Pd3SrB in Imma by MACE-MPA-0 (machine-learned potential) → mean atomic volume 18.9 A^3/atom
InCuAuZr in F-43m by r2SCAN meta-GGA → mean atomic volume 18.0 A^3/atom
SrPdFeAs2 in F222, +1.6% uniaxial strain along [001] by r2SCAN meta-GGA → mean atomic volume 20.4 A^3/atom
PbCdK2 in Cmcm by r2SCAN meta-GGA → mean atomic volume 38.7 A^3/atom [experimental value: PbCdK2 (Ama2): volume = 38.04 Å³/atom (diffraction)]
PbTe in Pm-3m by TPSS → mean atomic volume 31.2 A^3/atom [experimental value: PbTe (Fm-3m): volume = 33.61 Å³/atom (298 K, diffraction)]
BiMnCsCl6 in P312 by PET-OMat-S (machine-learned potential) → mean atomic volume 36.0 A^3/atom
Al6Ga2Mn in P-62m, +2% uniaxial deformation along [0001] by mBEEF → mean atomic volume 15.6 A^3/atom
AgV2O6 in P-1, at a pressure of 6 GPa by PET-OMat-S (machine-learned potential) → mean atomic volume 11.5 A^3/atom
Bi2Ca5O2 in P4/mmm, +3.6% equibiaxial strain in (001) by DFT (PBEsol) → mean atomic volume 24.9 A^3/atom
XeC2O4F2 in C2/m, at a pressure of 6 GPa by PET-MAD-S 1.6+D3(BJ) (machine-learned potential) → mean atomic volume 13.0 A^3/atom
Zn4Cd2S5Te in P3, -4.5% equibiaxial strain in (0001) by r2SCAN meta-GGA → mean atomic volume 21.4 A^3/atom
NiPd5Si3 in I-4m2, -1% uniaxial strain along [100] by HSE06 hybrid DFT → mean atomic volume 14.7 A^3/atom